According to PET-OMat-S (machine-learned potential), ScPd2Sb [Fm-3m] has a volume per atom of 18.1 Å3/atom.
According to DFT (r2SCAN), TiNbRu2Co2 [Imm2, #44] ((010) in-plane biaxial strain of +0.75%) has a volume per atom of 13.8 Å3/atom.
According to PET-MAD-S 1.6 (machine-learned potential), Tl5Br4I [C2/m, #12] has a volume per atom of 38.3 Å3/atom.
At the PET-OMat-S (machine-learned potential) level, LaAu4Sn3 [P4/mmm, #123] shows a volume per atom of 24.5 Å3/atom.
At the PBE+U level, Sr2Fe2Ti4O13 [C2/m, #12] shows a volume per atom of 12.8 Å3/atom.
At the r2SCAN+D3(BJ) level, C22H19NOSe [P1, #1] (under 2 GPa) shows a volume per atom of 8.9 Å3/atom. When C22H19NOSe (P1) at ambient pressure is measured, the volume is 10.32 Å³/atom (100 K, diffraction).
At the DFT (r2SCAN) level, CrPt2Cu [P4/mmm, #123] shows a volume per atom of 13.8 Å3/atom.
According to SevenNet-l3i5 (machine-learned potential), BaSr3O3 [Ima2, #46] has a volume per atom of 28.2 Å3/atom.
At the PET-OMat-S (machine-learned potential) level, Rb3VSeTe3 [R3m] shows a volume per atom of 42.5 Å3/atom.
At the DFT (PBEsol) level, AuCu2Al [P21/m] shows a volume per atom of 13.6 Å3/atom.
According to DFT (r2SCAN), TiVNi8 [Pmmm, #47] has a volume per atom of 11.1 Å3/atom.
At the DFT (PBEsol) level, MgY2SiN4 [I-42m, #121] shows a volume per atom of 14.2 Å3/atom.
At the DFT (r2SCAN) level, Cd3HgTe4 [Fmm2, #42] (uniaxially strained by -0.75% along [110]) shows a volume per atom of 35.2 Å3/atom.
According to DFT (r2SCAN), Zr3Ni4Si3Ge [Imm2, #44] ((001) in-plane biaxial strain of -2%) has a volume per atom of 14.0 Å3/atom.
According to rVV10, SnPt2STe4Se [Cm, #8] has a volume per atom of 26.5 Å3/atom.
At the r2SCAN+rVV10 level, triiron silicide [Fm-3m, #225] shows a volume per atom of 11.0 Å3/atom. In experiments on it, the volume is 11.24 Å³/atom (diffraction).
At the MACE-MPA-0 (machine-learned potential) level, Mg3Hg3Se5Te [C2/m, #12] shows a volume per atom of 24.0 Å3/atom.
At the DFT (PBEsol) level, Fe5Sn [P-3m1] (-3% biaxial strain in the (0001) plane) shows a volume per atom of 12.0 Å3/atom.
According to MACE-MPA-0 (machine-learned potential), CuAlC4N4 [P-43m] has a volume per atom of 20.2 Å3/atom.
According to DFT (PBEsol), AgBi3O6 [P2/m, #10] has a volume per atom of 15.0 Å3/atom.
According to DFT (PBEsol), NbZn2In [P4/mmm, #123] has a volume per atom of 16.3 Å3/atom.
According to DFT (PBEsol), Hf2ZrNi4Si4 [Immm] has a volume per atom of 13.8 Å3/atom.
At the DFT (r2SCAN) level, Mg3Al2SiO8 [Cm] shows a volume per atom of 9.9 Å3/atom.
According to HSEsol, Hf6AlGaP [P-6] has a volume per atom of 19.0 Å3/atom.